DFT results

GaAl3N4 [P-4m2] by GGA-PBEsol (remark: without LO-TO splitting) -> highest optical phonon frequency at Γ 811 cm^-1
V3NbC4 [Pmm2, #25] by r²SCAN (remark: without LO-TO splitting) -> highest optical phonon frequency at Γ 700 cm^-1
Nb5Mo [Cmmm], -1.2% uniaxial strain along [010] by GGA-PBEsol (remark: without LO-TO splitting) -> highest optical phonon frequency at Γ 237 cm^-1
CsBr [R3m] by r²SCAN (remark: without LO-TO splitting) -> highest optical phonon frequency at Γ 89 cm^-1; vs measured: CsBr (Pm-3m): highest zone-centre phonon 76.39 cm⁻¹ (measured phonon dispersion)
Pd3Si [Pm-3m, #221], lattice parameters set to Ni3Si values by HISS (remark: without LO-TO splitting) -> highest optical phonon frequency at Γ 460 cm^-1
ScYTe [P4/nmm, #129] by MACE-MPA-0 (machine-learned potential) (remark: without LO-TO splitting) -> highest optical phonon frequency at Γ 221 cm^-1
ZnCdMg2Te4 [Amm2, #38] by r²SCAN+D3(BJ) (remark: without LO-TO splitting) -> highest optical phonon frequency at Γ 273 cm^-1
AgIn2Ni3 [P6/mmm, #191] by MACE-MPA-0 (machine-learned potential) (remark: without LO-TO splitting) -> highest optical phonon frequency at Γ 211 cm^-1